According to PET-OMat-S+D3(BJ) (machine-learned potential), K2Se in Pnma has a volume of 33 Å³/atom. Experimentally, K2Se (Fm-3m) has a volume of 37.69 Å³/atom (diffraction).